rhombohedral ClCsHRb [#160]
functional: HSE06 hybrid DFT
average volume per atom: 35.4 Å^3/atom

monoclinic MoS2Te2W [#10]
functional: PET-OMAD-S+D3(BJ) (machine-learned potential)
average volume per atom: 19.5 Å^3/atom

rhombohedral As7Cd4Ge4P [#160]
functional: GGA-PBEsol
average volume per atom: 25.2 Å^3/atom

monoclinic Ca2N2Rh2SiSn [#11]
functional: HSE03
average volume per atom: 17.5 Å^3/atom

monoclinic ordered MoSe0.5Te1.5 [#8]
functional: rVV10
average volume per atom: 25.3 Å^3/atom

WPt4Cu3 [I4/mmm]
functional: EAM (force field)
average volume per atom: 13.8 Å^3/atom

monoclinic SSc4Se4Te [#12]
functional: rev-vdW-DF2
average volume per atom: 24.5 Å^3/atom

AlB2-type B2W
functional: r2SCAN meta-GGA
average volume per atom: 8.8 Å^3/atom
observed: volume = 8.03 Å³/atom (diffraction)

orthorhombic Ca2MnO4 (calcium manganese oxide) [#55]
functional: HSE06 hybrid DFT
average volume per atom: 11.7 Å^3/atom

LaAg5Zn7 [C2]
functional: r2SCAN meta-GGA
average volume per atom: 17.6 Å^3/atom

trigonal PtNi2Cu3 intermetallic [#156]
functional: GGA-PBEsol
average volume per atom: 11.8 Å^3/atom

tetragonal HfPd2Au intermetallic [#123]
functional: GGA-PBEsol
average volume per atom: 16.6 Å^3/atom

trigonal CsMnBiCl6 (cesium manganese bismuth chloride) [#149]
functional: MACE-MPA-0 (machine-learned potential)
average volume per atom: 37.0 Å^3/atom

monoclinic ordered Sr4Te2.5Se0.5 [#12]
functional: PET-OMAD-S (machine-learned potential)
average volume per atom: 38.8 Å^3/atom

tetragonal NbNiAl2 intermetallic [#119]
functional: GGA-PBEsol
average volume per atom: 14.4 Å^3/atom

tetragonal Ti2Co2Cu intermetallic [#127]
functional: SOGGA
average volume per atom: 12.6 Å^3/atom